DFT results

[LDA] L12 LaPb3 (Pm-3m), -1% biaxial strain in the (001) plane (remark: doubtful): mean Fermi velocity = 5.286 10⁵ m/s
[r2SCAN] AuNiSeTe (R3m, No. 160), under 12 GPa pressure: mean Fermi velocity = 6.573 10⁵ m/s
[LDA] Co (cobalt) (Fm-3m, No. 225): mean Fermi velocity = 3.717 10⁵ m/s, spin polarisation near the Fermi level = -72.29 %, shear modulus (Hill average) = 127.9 GPa, Young's modulus (Hill average) = 331.4 GPa, elastic constant C11 = 372.3 GPa, elastic constant C12 = 218.9 GPa [measured: Young's modulus = 199.7 GPa (β (fcc), 298 K), C11 = 225 GPa (298 K), C12 = 160 GPa (298 K); Co (hcp, P63/mmc): shear modulus = 76.4 GPa]
[r2SCAN+D3(BJ)] AgAlOSe (Pmm2, No. 25), under 1.5 GPa pressure: mean Fermi velocity = 5.386 10⁵ m/s
[r2SCAN] MoPt2-type VNi2, biaxially strained by -0.5% in the (100) plane: mean Fermi velocity = 3.536 10⁵ m/s, energy relative to the unstrained cell = 0.812 meV/atom, mean in-plane stress, positive in tension = -2.042 GPa
[PBE] TlHg3 (Pm-3m, No. 221), at the lattice parameters of MgHg3 (remark: doubtful): mean Fermi velocity = 13.62 10⁵ m/s
[PBEsol] MoAg (R-3m, No. 166) (remark: doubtful): mean Fermi velocity = 6.054 10⁵ m/s
[PBEsol+SOC] TiWN2 (P-6m2, No. 187): mean Fermi velocity = 2.433 10⁵ m/s
[LAK] ordered EuS0.5Te0.5 (P4/mmm, No. 123): mean Fermi velocity = 1.555 10⁵ m/s, largest spin moment on one atom = 6.461 μB
[PBEsol] AuAgAl (R3m, No. 160), at the lattice parameters of AuAgIn (remark: doubtful): mean Fermi velocity = 9.315 10⁵ m/s
[PBEsol] yuanjiangite (AuSn), biaxially strained by -4.5% in the (11-20) plane (remark: doubtful): mean Fermi velocity = 9.983 10⁵ m/s
[LDA] NaPb3 (Pm-3m, No. 221) (remark: doubtful): mean Fermi velocity = 6.210 10⁵ m/s